DFT (r2SCAN) predicts that monoclinic MgZr₈ in No. 12 has a shear modulus of 40 GPa and a Young's modulus of 105 GPa.
hybrid DFT (HSE06) predicts that Cd5ZnO6 in C2/m has a theoretical band gap of 1.02 eV. Experiment gives Cd5ZnO6 (alloy, Fm-3m) an optical gap of 2.88 eV (film, optical absorption).
phonons at Γ and the response to a field (r2SCAN) predicts that Li2BaSiTe4 in I-42m has a static permittivity, as AMSET was given it of 9.6 and a polar phonon's effective energy of 22 meV.
r2SCAN+U gives Ba2CuCr2F14 in C2/c a density of 4.38 g/cm³ and an energy above competing phases of 41 meV/atom.